Compound  Space group  Case  measured  Theory  Remark  Result
NaAlI4  Pnma  neutral sodium vacancy defect, 24-atom host supercell, chemical potentials taken from the elemental phases  -  r2SCAN  -  defect formation energy 3.84 eV
MnBi2Se2Te2  -  germanium on the bismuth site in a sheet, 1 of 8 replaced  -  PBE  -  net spin moment of the cell 19 μB; largest spin moment on one atom 4.122 μB
Mg2YB6  P2/m  Hf substituting for Y, 1 in 4  -  PBEsol  -  lattice constant a 3.142 Å; lattice constant b 3.607 Å; lattice constant c 8.202 Å; mean distance from the doped site to its 12 nearest neighbours 2.516 Å; change in volume per atom -2.002 %
Si2CGe (100) surface  Pmn21  d_slab = 8.2 Å  -  PBE+D3(BJ)  -  electron affinity 4.46 eV
AgNO3  R3c  cadmium on the silver site, 25% Cd-doped  -  r2SCAN  doubtful  net spin moment of the cell 0.370 μB; largest spin moment on one atom 0.091 μB
MgZnO2  P3m1  neutral Mg vacancy (site 3 of 3), 36-atom cell  -  WC  doubtful: the moment doesn't fit the electron count, so bands are partly filled on this k-mesh  net spin moment of the cell 1.899 μB; largest spin moment on one atom 0.354 μB
Cu (111) surface  -  d_slab = 12.6 Å  work function 4.94 eV (fcc, (111) face, photoemission spectral width with He I)  r2SCAN  -  work function 4.80 eV
Zn2GeO4 (110) surface  I-42d  d_slab = 7.6 Å  -  PET-OMAD-S (machine-learned potential)  -  surface energy 0.93 J/m2
PtAu (11-20) surface  P-6m2  d_slab = 5.6 Å  -  PBEsol  -  surface energy 1.73 J/m2
InAl2GaP4  Cm  -  -  PBE  -  mean distance from Ga to its 4 nearest neighbours 2.412 Å; mean distance from Al to its 4 nearest neighbours 2.397 Å
CoNiSi2 (110) surface  Pmm2  d_slab = 8.6 Å  -  PBEsol  -  density of states within about 0.2 eV of the Fermi level 0.561 states/eV per atom; largest spin moment on one atom 0.000 μB
cubic TiS2 (001) surface  -  d_slab = 9.8 Å  -  HSE06  -  computed smallest direct gap 0.944 eV
WGe2  I4/mmm  aluminum on the germanium site, 1 of 18 replaced  -  r2SCAN  -  substitution energy -0.82 eV
HfIrSi2  Pmn21  -  -  PBE  -  lattice constant a 4.038 Å; lattice constant b 5.772 Å; lattice constant c 5.283 Å
NbW2MoSe8  Pmm2  neutral molybdenum on the tungsten site (site 1 of 2), 24-atom host supercell, chemical potentials taken from the elemental phases  -  SevenNet-0 (machine-learned potential)  doubtful: it includes the strain energy of another functional's geometry  defect formation energy -0.35 eV
Li2ClF (110) surface  P4/mmm  d_slab = 21.2 Å  -  AM05  -  electron affinity 0.80 eV
GeTe (10-10) surface  P63/mmc  d_slab = 11.0 Å  -  PBEsol  doubtful  density of states within about 0.2 eV of the Fermi level 0.252 states/eV per atom
AlNbO4 (100) surface  P21  d_slab = 9.7 Å  -  HSE06  -  computed band gap 4.00 eV
MoMn  Cmmm  -  -  PBE  -  net moment 0.65 μB/atom
Ba2TiNbO6  P4/mmm  -  -  PBE  -  energy of formation -2.98 eV/atom
ordered Hf0.8Ti0.2Se2  C2/m  nanosheet, N = 2 layers  -  r2SCAN+D3(BJ)  -  electron affinity 5.36 eV
LaSi2TaO8  I-4m2  -  -  revPBE  -  computed band gap 3.13 eV
Ba2TiSnO6  Fm-3m  neutral oxygen vacancy defect, supercell of 30 atoms  -  HSEsol  -  computed widest gap near the Fermi level 2.935 eV; computed gap between filled and empty levels 2.935 eV
Ag (0001) surface  R-3m  d_slab = 4.7 Å  -  PBEsol  doubtful  density of states within about 0.2 eV of the Fermi level 0.299 states/eV per atom
TiGeO4 (010) surface  Cmmm  d_slab = 13.0 Å  -  PBE  -  electron affinity 6.38 eV
Nb2W2S7Se  P3m1  neutral W-on-Nb antisite (next to 6 S), 36-atom cell  -  LDA  doubtful: the average over energy may be far from the value at the Fermi level itself, and can even change the other way  density of states within about 0.4 eV of the Fermi level 0.330 states/eV per atom
ordered Hf0.5Zr0.5PCl  Pm  nanosheet, N = 2 layers  -  PBE+D3(BJ)  doubtful  electron affinity 5.37 eV
NbCo2  R-3m  (111) biaxial strain, ε∥ = +0.5%  -  PBEsol  -  lattice constant a 4.716 Å; lattice constant c 11.45 Å
SiPb (11-20) surface  P63mc  d_slab = 6.6 Å  -  PBE+D3(BJ)  doubtful  density of states within about 0.2 eV of the Fermi level 0.455 states/eV per atom
zabuyelite (Li2CO3)  C2/c  (001) surface, 5.6 Å film  -  PBEsol  -  surface energy 0.20 J/m2
Ti2CSn MAX phase  P63/mmc  (11-20) surface, 4.8 Å film  -  r2SCAN  -  density of states within about 0.2 eV of the Fermi level 0.403 states/eV per atom
WMoSe4  C2/m  sheet, 2 layers  -  rev-vdW-DF2  doubtful  mean electron mass 1.04 m_e